Simulation summary

Calculations on Sr2CuO3 (Immm) (+2.4% biaxial strain in the (001) plane) with r2SCAN meta-GGA yield a volume of 15.0 A^3/atom. In experiments on unstrained Sr2CuO3 (Immm), the volume is 14.54 Å³/atom (diffraction). Calculations on ordered Mg$_{0.25}$Zn$_{0.75}$Te (P-43m) with HSE06 hybrid DFT yield a calculated E$_{g}$ (direct) of 2.257 eV. In experiments on Mg0.25Zn0.75Te (alloy, F-43m), the band gap is 2.4 eV (UV-vis-NIR transmittance). With MACE-MPA-0 (machine-learned potential), we obtain for rubidium zinc arsenide (RbZnAs) (P-6m2) a ΔH$_{f}$ of -0.45 eV/atom. With HSE06 hybrid DFT, we obtain for ordered Sn$_{0.2}$Ge$_{0.8}$ (Imma) (+1.2% biaxial strain in the (100) plane) a ΔE vs. the undeformed cell of 3.314 meV/atom and a mean in-plane normal stress in the tension-positive convention of 1.673 GPa.